Task: estimate the PBE result for monoclinic Al2Mg3N4 (space group C2/c, no. 15) ((100) biaxial strain, ε = +2%).
Answer: longest distance from Al to its first shell of neighbours 1.952 Å and strain normal to the (100) plane -2.201 %

Task: estimate the r2SCAN result for rhombohedral NbTaK2O6 (space group R3m, no. 160) (remark: doubtful).
Answer: hole mass (harmonic mean over directions) 1.448 m_e

Task: estimate the MACE-MPA-0 (machine-learned potential) result for hexagonal Bi3Pd4Sb (space group P-6m2, no. 187).
Answer: energy of formation -0.36 eV per atom

Q: What does rSCAN give for heterosite iron phosphate (remark: not the ground state; doubtful: it includes the strain energy of another functional's geometry)?
A: The energy of formation is -2.13 eV per atom.
Experimentally, it has a formation enthalpy of -299.6 kcal/mol (heterosite).

Q: What does PBEsol give for LiAuSb (space group P4/nmm) (-1% biaxial strain in the (100) plane)?
A: The volume is 21.7 Å³ per atom.

Q: What does PET-OMat-S (machine-learned potential) give for trigonal Pb8SSe4Te3 (space group P3m1, no. 156)?
A: The lowest optical phonon at the zone centre (negative if imaginary) is 13.84 cm⁻¹.

Task: estimate the r2SCAN result for hexagonal VHfN2 (space group P-6m2, no. 187).
Answer: density of states within about 0.2 eV of the Fermi level 0.456 states/eV per atom and mean Fermi velocity 3.219 10⁵ m/s

Task: estimate the mBJ result for monoclinic Sn3GeO4 (space group C2/m, no. 12).
Answer: mean electron mass 0.32 electron masses

Q: What does PET-OMAD-S (machine-learned potential) give for rhombohedral HfZnSb2 (space group R3m, no. 160)?
A: The volume is 30.6 Å³ per atom.

Task: estimate the r2SCAN result for rhombohedral SnZrPb2O6 (space group R3m, no. 160) (7.5 GPa).
Answer: calculated smallest direct gap 3.421 eV

Task: estimate the PBEsol result for wurtzite beryllium telluride ((0001) biaxial strain, ε = -0.75%).
Answer: lattice constant a 3.918 Å, lattice constant c 6.536 Å, density 5.221 g/cm³, mean distance to the nearest neighbour 2.411 Å, shortest distance from Be to its first shell of neighbours 2.411 Å and longest distance from Be to its first shell of neighbours 2.433 Å
In the lab, unstrained BeTe (F-43m) shows a density of 5.09 g/cm³.

Task: estimate the PET-OMat-S (machine-learned potential) result for Mn3Co6Ga2Sb (space group P-3m1) (remark: without LO-TO splitting).
Answer: top optical phonon 266 cm⁻¹

Q: What does PBEsol give for FeAl (space group Pm-3m) (-2% biaxial strain in the (001) plane)?
A: The density of states within about 0.2 eV of the Fermi level is 1.112 states/eV per atom, the mean Fermi velocity is 3.016 10⁵ m/s, the spin polarisation near the Fermi level is -76.33 % and the largest spin moment on one atom is 0.754 μB.
In the lab, unstrained FeAl (Pm-3m) shows an ordered moment of 0 μB (for Fe).

Task: estimate the PBE+U result for trigonal ScInCu2O4 (space group P-31m, no. 162).
Answer: calculated band gap 1.51 eV

Task: estimate the LDA result for cubic VTiLa2O6 (space group Fm-3m, no. 225).
Answer: net moment 0.10 μB per atom

Q: What does r²SCAN+D3(BJ) give for monoclinic Mo4S3Se4Te (space group Cm, no. 8)?
A: The volume is 20.1 Å³ per atom.